Simulation summary

According to DFT (PBE), tantalum niobium phosphide (TaNbP2) [Pc] (remark: doubtful: it includes the strain energy of another functional's geometry) has a mixing energy relative to NbP and TaP in the I41md structure of -1.143 meV/atom.

According to DFT (PBE), a neutral Ir antisite on the B site (next to 1 Cu, 4 Ir and 2 Pd) in iridium palladium copper boride (Ir2PdCuB2) [Cc] (24-atom host supercell, chemical potentials taken from the elemental phases) has an energy of formation of 5.16 eV.

At the DFT (PBEsol) level, the (100) surface of W3Ge2Si4 [C2/m] (film thickness 17.9 Å) shows a surface formation energy of 2.68 J/m².

At the rev-vdW-DF2 level, Au incorporated on the Ni sublattice in intermetallic RuNiAl2 [Fm-3m] (1 out of 8) (remark: doubtful: it includes the strain energy of another functional's geometry) shows a substitution energy of 1.09 eV.

At the DFT (PBEsol) level, the (11-20) surface of In3P2As [P3m1] (film thickness 4.2 Å) shows an ionization potential of 5.24 eV.

At the DFT-LDA level, scandium indium telluride (ScIn3Te4) [I-42m] shows a V/N of 29.1 Å³/atom.

According to DFT (PBE), the (11-20) surface of intermetallic PdInSn2 [P-3m1] (film thickness 8.9 Å) (remark: doubtful: it includes the strain energy of another functional's geometry) has a surface formation energy of 0.52 J/m².

According to DFT (PBEsol), cadmium mercury zinc sulfide (CdHgZn2S4) [P3m1] has a directionally averaged hole effective mass (harmonic mean) of 0.322 m_e, a VRH shear modulus G of 22.90 GPa, a Young's modulus E in the Hill approximation of 61.66 GPa, an elastic stiffness coefficient c11 of 93.41 GPa and an elastic stiffness coefficient c12 of 51.09 GPa.

At the optB88-vdW level, W2Mo2TeS3Se4 [Pm] (remark: doubtful: it includes the strain energy of another functional's geometry) shows a mixing energy relative to WMoS2Se2 and WMoTe2Se2 in the Pm structure of 11.43 meV/atom.

At the PET-OMat-S (machine-learned potential) level, the (100) surface of silver indium selenide [P4/nmm] (film thickness 7.9 Å) shows a surface formation energy of 0.21 J/m².

At the DFT (PBE) level, a neutral Si monovacancy in cobalt nickel silicide (CoNi3Si8) [Pm-3m] (calculated in a cell of 24 atoms) shows a density of states within about 0.4 eV of the Fermi energy of 0.281 states/eV per atom.

According to DFT-LDA, the (0001) surface of intermetallic Au2Cu [P-3m1] (film thickness 13.4 Å) has a density of states within about 0.2 eV of the Fermi energy of 0.289 states/eV per atom.

According to DFT (r2SCAN), a (11-20) thin film of potassium bismuth sulfide (thickness t ≈ 10 Å) has an ionization potential of 4.48 eV.

At the SevenNet-0 (machine-learned potential) level, the (10-10) surface of Zn2SSe [P63mc] (film thickness 3.4 Å) shows a surface formation energy of 0.25 J/m².

According to DFT-LDA, a neutral Se monovacancy in strontium selenide [Fm-3m] (calculated in a cell of 32 atoms) has an avg. 1NN radial relaxation around the defect (+ outward, − inward) of 0.006 Å and a largest host-atom relaxation distance of 0.008 Å.

In the lab, AgNO2 (Imm2) shows a = 3.528, b = 6.172, c = 5.181 Å (diffraction, on the paper's own axes). According to r2SCAN+D3(BJ), silver nitrite [Imm2] has a lattice constant a of 3.194 Å, a b of 6.317 Å and a c-axis lattice parameter of 5.124 Å.